1. full-Heusler Ni2TiSn: r2SCAN+rVV10 magnetic moment 0.00 μB/atom
2. ZrNb3C4 (space group R-3m): GGA-PBEsol magnetic moment 0.00 μB/atom
3. HfTi5N5 (space group C2/m): r²SCAN bulk modulus 248 GPa
4. BaLu2Te4 (space group Pnma), (100) surface: r2SCAN+rVV10 ionization potential 4.39 eV
5. MoPd4 (space group R-3m): r2SCAN+rVV10 formation energy -0.02 eV/atom
6. BiInTe (space group P21/m): r²SCAN density 6.98 g/cm³, energy above competing phases 12 meV/atom, cohesive energy 2.63 eV/atom
7. Co21Sn2B6 (space group Fm-3m), dilute limit of Mg doping: r²SCAN heat of solution of Mg -0.18 eV, heat of solution of Mg at saturation 0.21 eV, change of volume by one atom of Mg 3.7 Å³
8. MgZnNiMnTi4O12 (space group P1), (010) surface: r2SCAN+U adsorption energy of H on an anion 0.31 eV
9. Ge3Te4 (space group R-3m), (01-18) surface: r²SCAN work function 4.53 eV
10. åkermanite (Ca2MgSi2O7): HSE bulk modulus in HSE06 93 GPa, shear modulus in HSE06 36 GPa, Young's modulus in HSE06 97 GPa [measured: bulk modulus = 93.5 GPa (powder, synchrotron X-ray diffraction)]
11. Ta5S2 (space group I4/mmm): r2SCAN+rVV10 bulk modulus 117 GPa
12. La2Pd3Au4 (space group Fmmm): r²SCAN density 12.76 g/cm³, energy above competing phases -4 meV/atom, cohesive energy 4.54 eV/atom, states at Fermi level 0.38 per eV per atom